DFT results

ZnO was studied in r2SCAN meta-GGA, where its lowest optical phonon frequency at Γ (imaginary shown as negative) equals 92.09 cm^-1, its isotropic average of the lattice thermal conductivity tensor at room temperature equals 50.89 W/m·K, its lattice thermal conductivity κ⊥ (normal to c) at room temperature equals 49.04 W/m·K, its κph ∥ c at room temperature equals 54.59 W/m·K and its orientation-averaged phonon thermal conductivity at room temperature for isotopically pure material equals 56.60 W/m·K. In the lab, it shows a thermal conductivity of 60 W/(m K) (300 K), a thermal conductivity of 60 W/(m K) (wurtzite, in the basal plane) and a thermal conductivity of 54 W/(m K) (single crystal, along c, 300 K).
Ti3Ge5As (C2) was studied in PET-MAD-S 1.6 (machine-learned potential), where its lowest optical phonon frequency at Γ (imaginary shown as negative) equals 102.7 cm^-1.
Within DFT (PBEsol), MnRh₂Al₃ (P4/mmm) (+3% (110) biaxial strain) is found to have a lowest optical phonon frequency at Γ (imaginary shown as negative) of 103.3 cm^-1.
MnCo₃ (R3̄m) was studied in DFT (PBEsol) (remark: doubtful), where its enthalpy of formation equals 0.05 eV/atom.
Ba₂SrCaTa₂O₉ (P3̄m1) was studied in r2SCAN meta-GGA, where its maximum zone-centre vibrational frequency of the computational cell equals 846.7 cm^-1.
SrIrZn2 (R3m) was studied in HSE06 hybrid DFT, where its computed Eg equals 0.00 eV.
NiCuIn₄ (P4/mmm) (under an applied pressure of 6 GPa) was studied in DFT (PBEsol) (remark: without LO-TO splitting), where its highest phonon wavenumber at q = 0 (without LO–TO splitting) equals 223 cm^-1.
Within DFT (PBEsol), HfTaW₄C₄ (P2/m) is found to have a D(E) averaged from about 0.4 eV below to about 0.4 eV above EF of 0.424 states/eV per atom, a Voigt–Reuss–Hill shear modulus of 161.2 GPa, a modulus of elasticity (Hill average) of 415.3 GPa, a maximum zone-centre vibrational frequency of the computational cell of 690.6 cm^-1, a HfW₂C₂–TaW₂C₂ mixing energy (R3̄m endmembers as reference) of -2.251 meV per atom and a Poisson's ratio (Hill) of 0.288.
BeInAlTeSe3 (P1) was studied in r2SCAN meta-GGA, where its transverse acoustic velocity vT in polycrystalline form equals 2.303 km/s and its Debye temperature derived from elastic moduli equals 257.3 K.
Au2AsPO8 (C2) was studied in DFT (PBEsol) (remark: doubtful: two programs disagree under PBEsol), where its computed Eg equals 1.90 eV.
ZrSe (P4/nmm) (lattice parameters set to ZrS values) was studied in HSE06 hybrid DFT, where its lowest optical phonon frequency at Γ (imaginary shown as negative) equals -84.52 cm^-1.
Within r2SCAN meta-GGA, Ba₂AgCuS₄ (P4/mmm) is found to have a ρ of 4.721 g cm⁻³, a mean nearest-neighbour distance of 2.576 Å, a length of lattice vector a of 6.872 Å, a c-axis lattice parameter of 4.278 Å and an average Ba-site bond length (6 nearest neighbors) of 3.239 Å.
SnGe₄Si (Imm2) (under an applied pressure of 3 GPa) was studied in HISS, where its computed minimum direct energy gap equals 0.928 eV.
LuSeO₃F (P2₁/m) was studied in HSE06+BSE (remark: doubtful), where its binding energy Eb of the lowest-energy direct exciton equals 1.410 eV, its spectral position of the lowest-energy bright exciton equals 4.249 eV and its refractive index at λ = 589 nm from the Bethe–Salpeter equation equals 1.822.
Within r2SCAN meta-GGA, Co₃CuAl₂ (P4mm) is found to have a volume per atom of 11.6 Å3/atom.
YIrCoSi2 (I-4m2) (on the lattice of CaIrCoSi2) was studied in r2SCAN meta-GGA, where its electrical resistivity at 300 K equals 14.9 μΩ-cm.
YGaAl3N5 (Imm2) (+1.5% biaxial strain in the (100) plane) was studied in HSE06 hybrid DFT, where its computed minimum direct energy gap equals 3.176 eV.
Ca₂YCu₃ (P4/mmm) was studied in optB88-vdW, where its enthalpy of formation equals -0.22 eV/atom.
SrCaNI (P6₃mc) was studied in PBEsol+D3 (remark: doubtful: it includes the strain energy of another functional's geometry), where its enthalpy of formation equals -1.61 eV/atom.
Within HSE06 hybrid DFT, NiPd₄Bi (C2/m) is found to have a computed Eg of 0.00 eV.
Hf₃ZrN₂ (Amm2) was studied in HSE06 hybrid DFT, where its computed Eg equals 0.00 eV.
Within HLE17, Ag₂Zn₂In₂Te₃Se₃ (P1) (remark: doubtful) is found to have a hole effective mass mh* harmonically averaged over directions of 0.834 m_0.
Within DFT (PBEsol), Y₃In₂Ag (P3̄m1) is found to have a ρ of 6.715 g cm⁻³, a mean nearest-neighbour distance of 3.141 Å, a length of lattice vector a of 5.195 Å, a c-axis lattice parameter of 6.393 Å, a mean Ag–neighbor distance (8 nearest neighbors) of 3.179 Å and a mean In–neighbor distance (8 nearest neighbors) of 3.190 Å.
NaCa₂AsO (P4/mmm) (lattice parameters set to NaCa₂SbO values) was studied in HSE06 hybrid DFT, where its computed minimum direct energy gap equals 1.788 eV.
Within HSE06 hybrid DFT, MgCdS₂ (P4/mmm) is found to have a computed Eg of 1.23 eV.
Within PET-MAD-S 1.6 (machine-learned potential), Pd₈Al (I4/mmm) is found to have a Voigt–Reuss–Hill shear modulus of 43.85 GPa, a modulus of elasticity (Hill average) of 121.2 GPa, an elastic stiffness coefficient c11 of 253.4 GPa, an elastic stiffness coefficient c12 of 104.2 GPa, an elastic stiffness coefficient c13 of 155.8 GPa and an elastic stiffness coefficient c33 of 200.3 GPa.
Within B1WC, Y₂ZnTiO₆ (R3̄) is found to have a computed minimum direct energy gap of 4.758 eV.
Zr2TiTe6 (R-3) was studied in DFT-LDA, where its D(E) averaged from about 0.2 eV below to about 0.2 eV above EF equals 0.448 states/eV per atom.
MgScCu₂ (Fm3̄m) was studied in DFT (PBEsol), where its bulk modulus equals 89 GPa.
Cd2GeSiAs4 (I-4) was studied in DFT-LDA, where its volume per atom equals 23.8 Å3/atom.
Within HSEsol, CaBeGe (F-43m) is found to have a computed Eg of 1.05 eV.
Within HSE06 hybrid DFT, Rb₄Sn₃GeSb₂Bi₂ (Cm) is found to have a computed Eg of 0.30 eV.